Ag1 Al3 P2 Se2 [P-4m2] by DFT (LDA) => cell volume per atom 22 A^3/atom
Au1 C1 Nb2 [R3m] by HSE12s => theoretical band gap 0.0 eV
Ca1 Pd2 Sb1 [R-3m] by WC => DOS within ~0.2 eV of EF 0.441 states/eV per atom, mean magnitude of the group velocity on the Fermi surface 6.277 10⁵ m/s
Ti3In [Pm-3n] by mBEEF => DOS within ~0.2 eV of EF 1.219 states/eV per atom
ScSeF [P63/mmc] by PET-MAD-S 1.6 (machine-learned potential) (remark: without LO-TO splitting) => highest Γ-point phonon frequency 355 cm⁻¹
C4 Mo1 Ta2 Zr1 [Pmmm] by DFT-r2SCAN => mass density 10.94 g/cm3, average nearest-neighbor distance 2.219 Å, a-axis length 3.170 Å, lattice parameter b 4.503 Å, lattice constant c 6.351 Å, average Ta-site bond length (6 nearest neighbors) 2.246 Å
As1 Ga2 In1 P2 [I-4m2], at 1 GPa by GFN1-xTB (tight binding) => cell volume per atom 23 A^3/atom
hexagonal ZnTe [P63mc], -2.4% biaxial strain in the (10-10) plane by DFT-r2SCAN => lattice constant c 6.930 Å, mass density 5.777 g/cm3, average nearest-neighbor distance 2.613 Å, d_min(Zn–first shell) 2.613 Å, maximum first-shell bond length around zinc 2.639 Å, out-of-plane strain normal to (10-10) 1.846 % [measured: unstrained ZnTe (P63mc): a = 4.27, c = 6.99 Å (diffraction); unstrained ZnTe (cubic, F-43m): density 5.636 g/cm³ (single crystal, 298 K)]